SiO4Se in P2_1 | r²SCAN+rVV10 | V/N: 14.3 A^3/atom
IrPtTeSe3 in Pm | r²SCAN | V/N: 22.8 A^3/atom
Ni10Ge2SbO16 in R-3m | r²SCAN | V/N: 10.1 A^3/atom
RhSbAs in P2_1/c | r²SCAN+rVV10 | V/N: 19.5 A^3/atom
TlSbS2 (thallium antimony sulfide) in C2/c | r²SCAN | V/N: 28.4 A^3/atom [experimental value: TlSbS2 (P-1): volume = 26.66 Å³/atom (diffraction)]
CuLiO in I4/mmm | r²SCAN | V/N: 11.3 A^3/atom [experimental value: volume = 11.50 Å³/atom (diffraction)]
WTeSe in P-3m1 | r²SCAN+rVV10 | V/N: 23.1 A^3/atom
Ba2AuP in Fm-3m | r²SCAN | V/N: 30.6 A^3/atom
Bi2SiO5 in Cmc21 | HSE | V/N: 14.1 A^3/atom
V5MnCl12 in C2/m | r²SCAN+U+rVV10 | V/N: 21.8 A^3/atom
CuGaSi2As4 in Pc | HSE | V/N: 21.2 A^3/atom
InCoSc2 in P4/mmm | r²SCAN | V/N: 19.1 A^3/atom
Hf2Sb3 in P4/nmm | r²SCAN+rVV10 | V/N: 23.6 A^3/atom
NaLiN2 in Pnma | r²SCAN | V/N: 11.2 A^3/atom
BaSnGe in Pnma | r²SCAN | V/N: 34.6 A^3/atom
Al5Ga2In3Sb8As2 in P1 | r²SCAN | V/N: 29.5 A^3/atom